DFT results

triclinic SrCaPdNiAs₄ [P1]
functional: DFT-PBEsol
N(E) within ~0.4 eV of EF: 0.372 states/eV per atom

tetragonal VNi₂Ga [P4/mmm]
functional: MS2
mean atomic volume: 12 Å³/atom
experimental value: VNi2Ga (Fm-3m): volume = 12.23 Å³/atom (diffraction)

orthorhombic BaCu₂Bi₄ [Cmmm], lattice parameters set to BaAu₂Bi₄ values
functional: rev-vdW-DF2
remark: doubtful
N(E) within ~0.2 eV of EF: 0.489 states/eV per atom

MnPtNi2N [P4/mmm], spins parallel
functional: hybrid DFT (HSE06)
maximum local spin moment: 3.844 Bohr magnetons